orthorhombic CoNi2Si6 (#71) by DFT (r2SCAN) -> lattice parameter a 3.775 angstrom, unit-cell parameter b 5.346 angstrom, lattice constant c 11.31 angstrom, ρ 5.017 g/cm^3, average distance from each atom to its closest neighbor 2.300 angstrom, minimum first-shell coordination distance d_min of Ni 2.316 angstrom
trigonal Mg2Cd2HgSe5 (#156), (11-20)-plane biaxial strain: -1.5% by DFT (PBE) -> lattice parameter a 4.319 angstrom, lattice constant c 34.71 angstrom, ρ 5.069 g/cm^3, average distance from each atom to its closest neighbor 2.627 angstrom, minimum first-shell coordination distance d_min of Se 2.578 angstrom, largest Se–ligand distance in the first coordination shell 2.701 angstrom
orthorhombic Ni2GeSi (#26) by DFT (PBE) -> lattice parameter a 3.414 angstrom, unit-cell parameter b 5.747 angstrom, lattice constant c 5.295 angstrom, ρ 6.972 g/cm^3, average distance from each atom to its closest neighbor 2.319 angstrom, minimum first-shell coordination distance d_min of Si 2.291 angstrom
CdHg2ZnTe4 (Pmm2), -1.2% uniaxial strain along [001] by DFT (r2SCAN) -> lattice parameter a 4.580 angstrom, unit-cell parameter b 9.183 angstrom, lattice constant c 6.371 angstrom, ρ 6.751 g/cm^3, average distance from each atom to its closest neighbor 2.743 angstrom, minimum first-shell coordination distance d_min of Hg 2.831 angstrom
AlB3N3P (Imm2), at 6 GPa by rev-vdW-DF2 -> lattice parameter a 5.686 angstrom, unit-cell parameter b 5.868 angstrom, lattice constant c 4.924 angstrom, ρ 2.677 g/cm^3, average distance from each atom to its closest neighbor 1.541 angstrom, minimum first-shell coordination distance d_min of N 1.438 angstrom
C40 NbSi2, uniaxial strain ε = +3% along [1-100] by DFT (PBEsol) -> lattice parameter a 4.870 angstrom, lattice constant c 6.541 angstrom, ρ 5.626 g/cm^3, average distance from each atom to its closest neighbor 2.571 angstrom, minimum first-shell coordination distance d_min of Nb 2.598 angstrom, largest Nb–ligand distance in the first coordination shell 2.902 angstrom; vs experiment: unstrained NbSi2 (CrSi2 type (C40), P6222): a = 4.785, c = 6.576 Å (X-ray diffraction); unstrained NbSi2 (P6222): density = 5.7 g/cm³ (X-ray)
trigonal GeBi2Sb2Te7 (#156) by rev-vdW-DF2 -> lattice parameter a 4.346 angstrom, lattice constant c 23.82 angstrom, ρ 6.935 g/cm^3, average distance from each atom to its closest neighbor 3.055 angstrom, minimum first-shell coordination distance d_min of Te 3.012 angstrom, largest Te–ligand distance in the first coordination shell 3.271 angstrom
monoclinic ZrSnSe4 (#10), (100)-plane biaxial strain: +1.5% by PBE+D3(BJ) -> lattice parameter a 5.898 angstrom, unit-cell parameter b 3.826 angstrom, lattice constant c 6.811 angstrom, ρ 5.686 g/cm^3, average distance from each atom to its closest neighbor 2.708 angstrom, minimum first-shell coordination distance d_min of Se 2.694 angstrom
SnCd3Se2Te2 (P4mm), -1.6% uniaxial strain along [110] by rev-vdW-DF2 -> lattice parameter a 4.200 angstrom, lattice constant c 11.98 angstrom, ρ 6.832 g/cm^3, average distance from each atom to its closest neighbor 2.887 angstrom, minimum first-shell coordination distance d_min of Se 2.830 angstrom, largest Se–ligand distance in the first coordination shell 2.999 angstrom
RhSi (P21/c), -1.2% uniaxial strain along [001] by DFT (PBE) -> lattice parameter a 4.630 angstrom, unit-cell parameter b 4.624 angstrom, lattice constant c 5.569 angstrom, ρ 8.061 g/cm^3, average distance from each atom to its closest neighbor 2.420 angstrom, minimum first-shell coordination distance d_min of Si 2.420 angstrom; vs experiment: RhSi (P21/c): a = 4.588, b = 4.568, c = 5.535 Å (on the paper's own axes); unstrained RhSi (cubic, P213): density = 8.513 g/cm³
rock-salt SrTe (#225), uniaxial strain ε = +1% along [111] by DFT (PBE) -> lattice parameter a 6.733 angstrom, ρ 4.685 g/cm^3, average distance from each atom to its closest neighbor 3.366 angstrom, minimum first-shell coordination distance d_min of Sr 3.366 angstrom, largest Sr–ligand distance in the first coordination shell 3.366 angstrom, average strain perpendicular to the loading direction -0.298 %; vs experiment: unstrained SrTe (rock-salt (B1), Fm-3m): a = 6.659 Å; unstrained SrTe (rock-salt, Fm-3m): density = 4.83 g/cm³
Nb2VN3 (P-3m1), at 1.5 GPa by DFT (PBEsol) -> lattice parameter a 3.021 angstrom, lattice constant c 7.431 angstrom, ρ 7.881 g/cm^3, average distance from each atom to its closest neighbor 2.123 angstrom
L12 Ni3Al by DFT (PBEsol) -> lattice parameter a 3.519 angstrom, ρ 7.739 g/cm^3, average distance from each atom to its closest neighbor 2.488 angstrom; vs experiment: a = 3.56 Å, density = 7.5 g/cm³
ZrTa2N3 (C2/m), -0.75% uniaxial strain along [001] by DFT (PBE) -> lattice parameter a 13.79 angstrom, unit-cell parameter b 3.181 angstrom, lattice constant c 6.268 angstrom, ρ 12.28 g/cm^3, average distance from each atom to its closest neighbor 2.201 angstrom, minimum first-shell coordination distance d_min of Ta 2.164 angstrom
rhombohedral Li4PCl (#166), (0001)-plane biaxial strain: -1.5% by DFT (PBEsol) -> lattice parameter a 4.120 angstrom, lattice constant c 21.20 angstrom, ρ 1.505 g/cm^3, average distance from each atom to its closest neighbor 2.420 angstrom, minimum first-shell coordination distance d_min of Cl 2.662 angstrom, largest Cl–ligand distance in the first coordination shell 2.662 angstrom
InGaAlN3 (Imm2), +2.4% biaxial strain in the (001) plane by DFT (PBEsol) -> lattice parameter a 3.335 angstrom, unit-cell parameter b 3.337 angstrom, lattice constant c 13.49 angstrom, ρ 5.608 g/cm^3, average distance from each atom to its closest neighbor 1.978 angstrom, minimum first-shell coordination distance d_min of N 1.926 angstrom
monoclinic CuFeW2O8 (#15) by PBE+U -> lattice parameter a 9.506 angstrom, unit-cell parameter b 11.63 angstrom, lattice constant c 5.051 angstrom, lattice angle β of the conventional cell 92.50 degrees
monoclinic HfWO4 (#7), (100)-plane biaxial strain: -2.25% by DFT (PBE) -> lattice parameter a 5.320 angstrom, unit-cell parameter b 4.818 angstrom, lattice constant c 5.395 angstrom, ρ 10.34 g/cm^3, average distance from each atom to its closest neighbor 1.988 angstrom, minimum first-shell coordination distance d_min of Hf 2.020 angstrom
monoclinic TaVMoSi6 (#3) by DFT (PBE) -> lattice parameter a 4.677 angstrom, unit-cell parameter b 6.497 angstrom, lattice constant c 4.686 angstrom, ρ 6.650 g/cm^3, average distance from each atom to its closest neighbor 2.523 angstrom, lattice angle β of the conventional cell 119.5 degrees
monoclinic AlSbP2Br2 (#10), under 3 GPa pressure by DFT (PBEsol) -> lattice parameter a 4.553 angstrom, unit-cell parameter b 3.825 angstrom, lattice constant c 7.614 angstrom, ρ 4.689 g/cm^3, average distance from each atom to its closest neighbor 2.440 angstrom, minimum first-shell coordination distance d_min of P 2.115 angstrom
alpha-Ta5Si3 (I4/mcm) by DFT (PBEsol) -> lattice parameter a 6.505 angstrom, lattice constant c 11.82 angstrom, ρ 13.13 g/cm^3, average distance from each atom to its closest neighbor 2.552 angstrom, minimum first-shell coordination distance d_min of Si 2.396 angstrom, largest Si–ligand distance in the first coordination shell 2.956 angstrom; vs experiment: a = 9.82 Å (T1, tetragonal), density = 13.06 g/cm³ (X-ray)
Mg3Zn5O8 (Imm2) by DFT (PBE) -> lattice parameter a 6.589 angstrom, unit-cell parameter b 7.910 angstrom, lattice constant c 7.901 angstrom, ρ 4.257 g/cm^3, average distance from each atom to its closest neighbor 1.969 angstrom, minimum first-shell coordination distance d_min of O 1.958 angstrom
rutile CoF2 by DFT (PBEsol) -> lattice parameter a 4.622 angstrom, lattice constant c 3.195 angstrom, ρ 4.717 g/cm^3, average distance from each atom to its closest neighbor 1.984 angstrom; vs experiment: a = 4.696, c = 3.179 Å (293 K, diffraction), density = 4.46 g/cm³ (298 K)
rhombohedral Ga3InN4 (#166), under 20 GPa pressure by DFT (PBEsol) -> lattice parameter a 2.982 angstrom, lattice constant c 29.38 angstrom, ρ 8.368 g/cm^3, average distance from each atom to its closest neighbor 2.092 angstrom, average Ga-site bond length (6 nearest neighbors) 2.078 angstrom
orthorhombic CaCO3 (#62), uniaxial strain ε = +2% along [001] by DFT (PBE) -> lattice parameter a 6.611 angstrom, unit-cell parameter b 8.470 angstrom, lattice constant c 4.633 angstrom, ρ 2.562 g/cm^3, average distance from each atom to its closest neighbor 1.516 angstrom, minimum first-shell coordination distance d_min of Ca 2.387 angstrom; vs experiment: CaCO3 (Pnma): a = 5.739, b = 4.962, c = 7.971 Å (diffraction, on the paper's own axes); unstrained CaCO3 (orthorhombic, Pnma): density = 2.94 g/cm³ (single crystal)
hexagonal Co2Ni2SiGe (#187), under 6 GPa pressure by DFT (PBE) -> lattice parameter a 3.930 angstrom, lattice constant c 4.934 angstrom, ρ 8.456 g/cm^3, average distance from each atom to its closest neighbor 2.321 angstrom, minimum first-shell coordination distance d_min of Co 2.269 angstrom, largest Co–ligand distance in the first coordination shell 2.592 angstrom
tetragonal MnFeNi6 (#123), (110)-plane biaxial strain: -0.75% by DFT (PBEsol) -> lattice parameter a 3.492 angstrom, lattice constant c 13.92 angstrom, ρ 9.056 g/cm^3, average distance from each atom to its closest neighbor 2.448 angstrom, minimum first-shell coordination distance d_min of Mn 2.454 angstrom, largest Mn–ligand distance in the first coordination shell 2.491 angstrom
orthorhombic PbSiGe2 (#25), uniaxial strain ε = -1.6% along [100] by DFT (PBEsol) -> lattice parameter a 4.084 angstrom, unit-cell parameter b 4.199 angstrom, lattice constant c 6.024 angstrom, ρ 6.117 g/cm^3, average distance from each atom to its closest neighbor 2.509 angstrom, minimum first-shell coordination distance d_min of Si 2.448 angstrom
tetragonal Pb2CrO4 (#142) by PBE+U -> lattice parameter a 5.417 angstrom, lattice constant c 27.24 angstrom
VAl2F9 (Cmcm) by PBE+U -> lattice parameter a 7.108 angstrom, unit-cell parameter b 12.59 angstrom, lattice constant c 7.389 angstrom
Ga2AlN3 (P3m1), +1.5% biaxial strain in the (0001) plane by DFT (PBEsol) -> lattice parameter a 3.206 angstrom, lattice constant c 15.25 angstrom, ρ 5.101 g/cm^3, average distance from each atom to its closest neighbor 1.933 angstrom, minimum first-shell coordination distance d_min of Al 1.898 angstrom, largest Al–ligand distance in the first coordination shell 1.934 angstrom
orthorhombic PdNi6AuIn4 (#25) by DFT (PBE) -> lattice parameter a 4.419 angstrom, unit-cell parameter b 5.192 angstrom, lattice constant c 8.880 angstrom, ρ 9.085 g/cm^3, average distance from each atom to its closest neighbor 2.569 angstrom